Computed values

Compound	Symmetry	System	Functional	Remark	Result	lab value
BaBO₃	P1	-	DFT-PBEsol	-	formation energy from the elements -2.45 eV/atom	-
Ru₅PtAl₆	C2/m	-	DFT-r2SCAN	-	N(E) within ~0.4 eV of EF 0.602 states/eV per atom; highest Γ-point phonon frequency of the simulation cell 356.2 cm^-1; RuAl–PtAl mixing energy (Pm3̄m endmembers as reference) -76.61 meV/atom	-
cooperite (platinum(II) sulfide)	-	(110) in-plane biaxial strain of -2.4%	DFT-PBEsol	-	mean atomic volume 18.2 Å³/atom	unstrained PtS (P42/mmc): volume = 18.36 Å³/atom (diffraction)
CsZnSb	F4̄3m	-	DFT-HSE06	-	calculated energy gap 0.00 eV	-
Tl₂SnSTe₂	P3m1	-	PET-OMAD-S (machine-learned potential)	without LO-TO splitting	highest Γ-point phonon frequency 160 cm^-1	-
Cu₃AsS₄	P4̄3m	(111) in-plane biaxial strain of +2%	DFT-HSE06	doubtful	calculated direct gap Eg,dir 0.784 eV	unstrained Cu3AsS4 (Pmn21): smallest direct gap = 1.44 eV (optical and photocurrent spectra)
SrLuZn₂Ga₂	P3̄m1	-	HISS	-	calculated energy gap 0.00 eV	-
K₂CdSnS₄	I4̄2m	(110) in-plane biaxial strain of +1.5%	DFT-PBEsol	without LO-TO splitting	highest Γ-point phonon frequency 344 cm^-1	-
BeCd2O3	Imm2	-0.8% biaxial strain in the (001) plane	mBJ	-	calculated energy gap 2.19 eV	-
Sr2Au2ZnSi5	Amm2	+1% uniaxial strain along [100]	DFT-HSE06	-	mean atomic volume 19.9 Å³/atom	-
Cd₃HgTl₄Cl₄	I4̄2m	ε_biax = +2.4% in the (001) plane, all other strains zero	DFT-HSE06	-	calculated energy gap 0.00 eV	-
Y₂HfZn₃	C2/m	-	DFT-r2SCAN	-	mean atomic volume 20.8 Å³/atom	-